First-principles data

Task: estimate the SevenNet-l3i5 (machine-learned potential) result for HfMoSi2C4 (No. 156) (biaxial ε_∥ = -2%, (0001) plane) (remark: without LO-TO splitting).
Answer: highest optical phonon frequency at Γ 797 1/cm

Task: estimate the PBEsol+DMFT result for antiperovskite Mn4N (at a pressure of 6 GPa).
Answer: largest long-lived d-shell local moment in the paramagnetic state 3.790 μB and highest instantaneous on-site magnetic moment of the d electrons 3.898 μB

Q: What does r2SCAN give for LaBiAl2O6 (No. 44) (remark: without LO-TO splitting)?
A: The highest optical phonon frequency at Γ is 763 1/cm.

Task: estimate the HSE06 result for K2LaAgI6 (No. 164).
Answer: CBM effective mass 0.68 m0

Task: estimate the SevenNet-0 (machine-learned potential) result for InGa2AsSb2 (No. 156) (biaxial ε_∥ = -1.2%, (0001) plane).
Answer: average volume per atom 29.6 Å^3/atom

Task: estimate the PET-OMAD-S (machine-learned potential) result for YCoC2 (No. 38) (remark: without LO-TO splitting).
Answer: highest optical phonon frequency at Γ 1302 1/cm

Task: estimate the HISS+SOC result for ordered GeS0.6Te0.4 (No. 12).
Answer: calculated minimum direct band gap 0.702 eV

Q: What does PBEsol give for zircon-type ZrSiO4 (biaxial ε_∥ = +2%, (110) plane)?
A: The average volume per atom is 11.1 Å^3/atom.
As measured, unstrained ZrSiO4 (I41/amd) has a volume of 10.94 Å³/atom (diffraction).

Task: estimate the HSE06 result for LiCa2AsO (No. 123) (keeping the LiCa2PO lattice).
Answer: calculated E_g 0.95 eV

Q: What does GFN1-xTB (tight binding) give for PbGe12Si3 (P3m1)?
A: The average volume per atom is 24.8 Å^3/atom.

Q: What does r2SCAN give for Hf3ZrTi2Au3Cu3 (No. 35)?
A: The maximum first-shell Hf–neighbour separation r_max is 3.361 Å.

Q: What does PBEsol give for zinc-blende MgSe (biaxial ε_∥ = +0.75%, (111) plane)?
A: The E(ε) − E(0) is 0.724 meV per atom and the mean in-plane stress (negative in compression) is 0.614 GPa.